Crystal & Space group & System & Method & Remark & Result & measured \\
\hline
FeMn & P4/mmm & - & r²SCAN & - & net magnetization 1.25 μB per atom & - \\
Sr2TiVN4 & P4mm & - & r²SCAN & - & maximum local magnetic moment 0.65 μ_B; μ_0M 0.00 T; energy of the lowest non-ferromagnetic order relative to the ferromagnetic state -44 meV per magnetic atom & - \\
Mo2O3 & Pbcn & - & derived from the RPA on the spins' coupling (on r²SCAN+U's orbitals) & - & RPA stabilization energy of the lowest antiferro- or ferrimagnetic order over FM 233 meV per magnetic atom & - \\
MgCu2Y2S5 & C2/m & - & r²SCAN+rVV10 & - & density 4.45 g/cm^3; decomposition energy (negative if stable) 23 meV/atom; cohesive energy 5.03 eV per atom & - \\
BeMg4Si5F30 & P1 & - & r²SCAN & - & bulk modulus K 27 GPa & - \\
Bi2Po2Te & R-3m & - & G0W0@HSE06 with spin-orbit coupling & - & E_inv (G0W0, negative for inverted bands) -1.16 eV; energy margin of the topological classification (G0W0) 0.51 eV; lasting inversion energy from one-shot GW -0.51 eV & - \\
Bi2WO6 & Aea2 & - & HSE06 & - & net magnetization 0.00 μB per atom & - \\
Ti3GaN4 & P-6m2 & - & r²SCAN & - & net magnetization 0.00 μB per atom & - \\
MnSi2 & Cmcm & - & r²SCAN & - & net magnetization 0.00 μB per atom & - \\
WMnFe3Ge & Amm2 & - & r²SCAN+rVV10 & - & E_form 0.01 eV per atom & - \\
MgSiO3 & P-1 & - & HSE06 & - & calculated energy gap 6.60 eV & MgSiO3 (enstatite, Pbca): band gap 8.8 eV (300 K, normal-incidence specular reflectance) \\
MoWO5 & P2_1/c & - & r²SCAN+rVV10 & - & E_form -2.20 eV per atom & - \\
Ga3AlN4 & I-42m & - & G0W0 with the Wannier-Mott model (from r²SCAN) & with the binding by the Wannier-Mott model & calculated E_g^opt (G0W0+BSE) 3.94 eV; lowest G₀W₀-BSE excitation energy at Q = 0 3.94 eV & Al0.25Ga0.75N (alloy): optical gap 4.2 eV (film, nanostructure, 10 K, approximate absorption edge, waveguide layer in GaN quantum dot heterostructure, photoluminescence excitation) \\
TlYbZnCl7 & P-1 & - & r²SCAN & - & calculated energy gap 0.28 eV & - \\
BaPd3Si5 & Pmmn & - & r²SCAN & - & density 6.15 g/cm^3; decomposition energy (negative if stable) 108 meV/atom; cohesive energy 4.62 eV per atom; DOS at the Fermi level 0.29 per eV per atom & - \\
AlMn9Nb3Sc2 & Imma & (130) slab & PBEsol & - & E_surf 2.89 J/m² & - \\
AlBe2O2N & R3m & - & derived from r²SCAN and from AFQMC on cohesion (with the RPA's size correction) & - & E_coh/V (AFQMC) 0.805 eV/Å³ & - \\
Cu2Ba2Se3 & Cm & - & r²SCAN & - & E_form -1.37 eV per atom & - \\
OsB & I4_1md & - & r²SCAN & - & bulk modulus K 368 GPa & OsB (P-6m2): bulk modulus 431 GPa (powder) \\
Ge3Se4 & R-3m & - & r²SCAN+rVV10 & - & E_form -0.20 eV per atom & - \\
ZrSc3N & Pm-3m & - & r²SCAN & - & maximum local magnetic moment 1.26 μ_B; μ_0M 0.00 T; modulus of the electron spin polarization P(E_F) 0.00 %; energy of the lowest non-ferromagnetic order relative to the ferromagnetic state -16 meV per magnetic atom & - \\
AcThPaO6 & Imm2 & - & r²SCAN & - & density 9.83 g/cm^3; cohesive energy 7.65 eV per atom & - \\
LiMn2Pd3 & Pmmm & - & r²SCAN & - & net magnetization 0.00 μB per atom & - \\
FeVB2O6 & P2_1/c & - & r²SCAN+U & - & net magnetization 0.00 μB per atom & - \\